SevenNet-0 (machine-learned potential) run on LaNi₃PtGa₆ (Amm2, no. 38) finished: bulk modulus = 115 GPa
N12-SX run on Lu2TiO5 (C2/c) finished: calculated widest gap near the Fermi level = 3.969 eV, calculated gap between filled and empty levels = 3.969 eV
HSE run on In8Sn3 (C2/m), (110) surface, 8.7 Å film (remark: doubtful: it includes the strain energy of another functional's geometry) finished: surface energy = 0.3 J/m²
HSE12s run on Li₂ZrO₃ (lithium zirconate) (Cmmm, no. 65), (010) slab, 4.7 Å thick layer finished: calculated smallest direct gap = 6.082 eV; vs observed: bulk Li2ZrO3 (C2/c): smallest direct gap 5.5 eV (powder, UV-vis diffuse reflectance)